Compound & Space group & Case & Functional & Remark & Magnetic moment [μB/atom] & experimental value \\
\hline
tetragonal intermetallic TiNiAl$_{2}$ & I4/mmm, tetragonal & +1.5% axial strain in the [001] direction & DFT-PBE & - & 0.3 & - \\
orthorhombic Ti$_{2}$NbVO$_{8}$ (titanium niobium vanadium oxide) & Pmmm, orthorhombic & -1% isotropic strain within the (100) plane & DFT-PBE & - & 0.1 & - \\
monoclinic Rb$_{2}$CuV$_{2}$O$_{7}$ (rubidium copper vanadium oxide) & Cc, monoclinic & - & PBE+U & - & 0.0 & - \\
SnV3Ge4 & P-43m & - & PBE+rVV10L & - & 0.4 & - \\
orthorhombic Ti$_{2}$TaVS$_{8}$ (titanium tantalum vanadium sulfide) & Cmm2, orthorhombic & +1% isotropic strain within the (100) plane & DFT-PBE & - & 0.1 & - \\
rhombohedral NaFeO$_{2}$ (sodium iron oxide) & R$\bar{3}$m, rhombohedral & -0.8% axial strain in the [0001] direction & DFT (r2SCAN) & - & 1.2 & - \\
tetragonal TiVO$_{4}$ (titanium vanadium oxide) & I$\bar{4}$m2, tetragonal & under biaxial strain of +2.25% in the (110) plane, other dimensions fixed & DFT-PBE & - & 0.2 & - \\
hexagonal intermetallic Cr$_{3}$Fe$_{3}$Sn$_{2}$ & P$\bar{6}$m2, hexagonal & +2% axial strain in the [0001] direction & DFT-PBE & - & 0.9 & - \\
NiO (nickel oxide) & - & sheet & DFT (r2SCAN) & - & 0.7 & - \\
tetragonal BaFe$_{2}$HfO$_{6}$ (barium iron hafnium oxide) & P4/mmm, tetragonal & - & DFT-PBEsol & doubtful & 0.4 & - \\
RuBr$_{3}$ (ruthenium bromide) & - & sheet & DFT-PBEsol & - & 0.2 & - \\
orthorhombic Sn$_{2}$MnO$_{4}$ (tin manganese oxide) & Fmmm, orthorhombic & - & DFT-PBE & - & 0.0 & - \\
orthorhombic intermetallic MnFeCo$_{2}$ & Imm2, orthorhombic & - & DFT (LDA) & - & 2.2 & - \\
orthorhombic Sr$_{2}$V$_{3}$Ag$_{2}$O$_{10}$ (strontium vanadium silver oxide) & Fmm2, orthorhombic & - & DFT (r2SCAN) & - & 0.1 & - \\
tetragonal intermetallic Mn$_{2}$CoAu & P4/mmm, tetragonal & - & DFT-PBE & not the ground state & 2.2 & - \\
monoclinic AgCuCr$_{2}$O$_{4}$ (silver copper chromium oxide) & C2/m, monoclinic & - & PBE+rVV10L+U & - & 0.8 & - \\
orthorhombic AlMn$_{2}$O$_{3}$F & Pnma, orthorhombic & - & PBE+U & - & 0.0 & - \\
full-Heusler GaFeCo$_{2}$ & - & - & DFT-PBEsol & - & 1.2 & saturation moment per atom = 1.26 μB \\
CoFe & C2/c & - & DFT-PBE & - & 2.2 & CoFe (ordered CsCl type, Pm-3m): saturation moment per atom = 2.5 μB (298 K, atomically ordered, approximate value) \\
rhombohedral LiFe$_{2}$AgO$_{6}$ (lithium iron silver oxide) & R32, rhombohedral & - & DFT-PBEsol & - & 0.6 & - \\
tetragonal MnGaGe (manganese gallium germanide) & P4/nmm, tetragonal & - & RPBE & - & 0.7 & saturation moment per atom = 0.5533 μB (4.2 K, saturation magnetization) \\
hexagonal MnMoN$_{2}$ (manganese molybdenum nitride) & P$\bar{6}$m2, hexagonal & at 3 GPa & DFT (LDA) & - & 0.0 & - \\
tetragonal SrSc$_{2}$NiO$_{5}$ (strontium scandium nickel oxide) & I4/mcm, tetragonal & - & DFT (r2SCAN) & - & 0.2 & - \\
FePtPdNi & Pmmm & +2% uniaxial strain along [001] & DFT (r2SCAN) & - & 1.3 & - \\
monoclinic Sr$_{2}$In$_{3}$MnO$_{8}$ (strontium indium manganese oxide) & P2$_{1}$, monoclinic & - & DFT (r2SCAN) & - & 0.3 & - \\
rhombohedral GdScTe$_{2}$ (gadolinium scandium telluride) & R$\bar{3}$m, rhombohedral & - & DFT-PBE & - & 1.7 & - \\
monoclinic Fe$_{5}$CrO$_{8}$ (iron chromium oxide) & P2/m, monoclinic & - & PBE+U & - & 0.7 & - \\
trigonal BaAgVF$_{6}$ (barium silver vanadium fluoride) & P$\bar{3}$1c, trigonal & - & DFT (r2SCAN) & - & 0.2 & - \\
orthorhombic WVO$_{4}$ (tungsten vanadium oxide) & Cmmm, orthorhombic & - & LAK & - & 0.4 & - \\
Co3O4 & Fd-3m & - & DFT-PBEsol & - & 0.0 & - \\
cubic intermetallic MoCo$_{2}$Al & Fm$\bar{3}$m, cubic & - & DFT (LDA) & - & 0.5 & - \\
orthorhombic LiNiF$_{4}$ (lithium nickel fluoride) & Cmmm, orthorhombic & - & DFT (LDA) & - & 0.2 & - \\